First-principles data

When Y3In2BN6 (space group P4mm) is calculated with revPBE (remark: doubtful), the DOS near EF (about ±0.4 eV) is 0.168 states/eV per atom.
When Fe3CoPt4Ni4 (space group Pmm2) is calculated with DFT (PBE), the DOS near EF (about ±0.4 eV) is 0.928 states/eV per atom, the degree of spin polarisation around EF is -52.76 % and the highest spin magnetic moment among all atomic sites is 3.078 μB.
When HfNb6N7 (space group R-3m) is calculated with DFT (PBEsol), the DOS near EF (about ±0.4 eV) is 0.442 states/eV per atom.
When CaAgIn10 (space group P6/mmm) is calculated with DFT (PBEsol), the DOS near EF (about ±0.4 eV) is 0.474 states/eV per atom.
We ran DFT (PBE) on Sn7Si5 (space group P3m1) (at p = 1.5 GPa) and found that its DOS near EF (about ±0.4 eV) is 0.190 states/eV per atom.
We ran DFT (PBE) on HfZrNb2O8 (space group P2/m) (+1.5% uniaxial strain along [010]) (remark: doubtful: the average over energy may be far from the value at the Fermi level itself, and can even change the other way) and found that its DOS near EF (about ±0.4 eV) is 0.637 states/eV per atom.
When GeSi3C3Sn (space group P3m1) (+2% isotropic strain within the (0001) plane) is calculated with GFN1-xTB (tight binding), the DOS near EF (about ±0.4 eV) is 0.124 states/eV per atom, the energy difference ΔE with respect to the unstrained lattice is 12.37 meV/atom and the avg. in-plane stress (+ = tension) is 6.740 GPa.
When CuSn5O6 (space group Cm) (at 10 GPa) is calculated with PBE+D3(BJ), the DOS near EF (about ±0.4 eV) is 0.268 states/eV per atom.
We ran DFT (PBEsol) on L11 CoPt (space group R-3m) (FM ordering) and found that its DOS near EF (about ±0.4 eV) is 1.123 states/eV per atom, its degree of spin polarisation around EF is -61.27 % and its highest spin magnetic moment among all atomic sites is 1.848 μB. When CoPt (P4/mmm) is measured, the ordered moment is 1.7 μB (powder, for Co, neutron diffraction).
When NbVN2 (space group P-62m) is calculated with DFT-LDA, the DOS near EF (about ±0.4 eV) is 0.183 states/eV per atom.
When RuCo2NiSi8 (space group C2/m) (at p = 12 GPa) is calculated with DFT (PBEsol), the DOS near EF (about ±0.4 eV) is 0.322 states/eV per atom.
When MnNi (space group Amm2) (+3% uniaxial strain along [010], other dimensions held) is calculated with DFT-LDA (remark: doubtful: the average over energy may be far from the value at the Fermi level itself, and can even change the other way), the DOS near EF (about ±0.4 eV) is 1.153 states/eV per atom.
When B8N5P3 (space group P3m1) is calculated with r2SCAN+D3(BJ), the DOS near EF (about ±0.4 eV) is 0.120 states/eV per atom.
We ran rSCAN on TaWMo2S8 (space group Pmm2) and found that its DOS near EF (about ±0.4 eV) is 0.220 states/eV per atom.
We ran TPSS on Nb6CP5 (space group P2/m) and found that its DOS near EF (about ±0.4 eV) is 0.571 states/eV per atom.
When HfTi4Se10 (space group P-3m1) (at p = 6 GPa) is calculated with LDA (VWN), the DOS near EF (about ±0.4 eV) is 0.318 states/eV per atom.
When PtSnV2Se8 (space group P3m1) (+2% biaxial strain in the (0001) plane) is calculated with rev-vdW-DF2, the DOS near EF (about ±0.4 eV) is 0.550 states/eV per atom, the degree of spin polarisation around EF is 69.65 %, the highest spin magnetic moment among all atomic sites is 1.392 μB, the energy difference ΔE with respect to the unstrained lattice is 6.475 meV/atom and the avg. in-plane stress (+ = tension) is 2.262 GPa.
When TaWMo4P6 (space group Pmm2) is calculated with DFT (PBEsol), the DOS near EF (about ±0.4 eV) is 0.402 states/eV per atom.
When Mo3ReS5Se3 (space group Pm) (-1.5% isotropic strain within the (001) plane) is calculated with optB86b-vdW (remark: doubtful: the cell may not be fully relaxed), the DOS near EF (about ±0.4 eV) is 0.257 states/eV per atom.
We ran r2SCAN meta-GGA on orthorhombic nickel monogermanide and found that its DOS near EF (about ±0.4 eV) is 0.286 states/eV per atom.
We ran DFT (PBE) on WMo2VTe8 (space group Pm) (+0.5% isotropic strain within the (001) plane) and found that its DOS near EF (about ±0.4 eV) is 0.362 states/eV per atom.
When AgPd6AuSn4 (space group C2/m) (+1% isotropic strain within the (001) plane) is calculated with DFT (PBEsol), the DOS near EF (about ±0.4 eV) is 0.348 states/eV per atom, the energy difference ΔE with respect to the unstrained lattice is 1.213 meV/atom and the avg. in-plane stress (+ = tension) is 0.986 GPa.
We ran DFT (PBEsol) on Hf5ZrN6 (space group P-62m) (+1.5% strain applied along the [0001] axis) and found that its DOS near EF (about ±0.4 eV) is 0.281 states/eV per atom.
When SnSi7C5Ge3 (space group Pm) is calculated with DFT (PBEsol), the DOS near EF (about ±0.4 eV) is 0.202 states/eV per atom.
When TaSn2ReS8 (space group P2/m) is calculated with r2SCAN+D3(BJ), the DOS near EF (about ±0.4 eV) is 0.484 states/eV per atom.
When W3NbSi8 (space group P2/m) is calculated with DFT (PBEsol), the DOS near EF (about ±0.4 eV) is 0.228 states/eV per atom.
When Hf2WSiO8 (space group Pm) is calculated with DFT (PBEsol), the DOS near EF (about ±0.4 eV) is 0.234 states/eV per atom.
We ran BLYP on CoNi2B3 (space group Amm2) and found that its DOS near EF (about ±0.4 eV) is 0.434 states/eV per atom.
We ran optB86b-vdW on BiSbTe4 (space group Pmn21) and found that its DOS near EF (about ±0.4 eV) is 0.700 states/eV per atom.
We ran PBE+D3(BJ) on SnSeClI (space group Cm) and found that its DOS near EF (about ±0.4 eV) is 0.242 states/eV per atom.
When TaRuS4 (space group P21/c) (at p = 10 GPa) is calculated with r2SCAN meta-GGA, the DOS near EF (about ±0.4 eV) is 0.402 states/eV per atom.
We ran AM05 on La2PtIn5Ga5 (space group I-4m2) and found that its DOS near EF (about ±0.4 eV) is 0.362 states/eV per atom.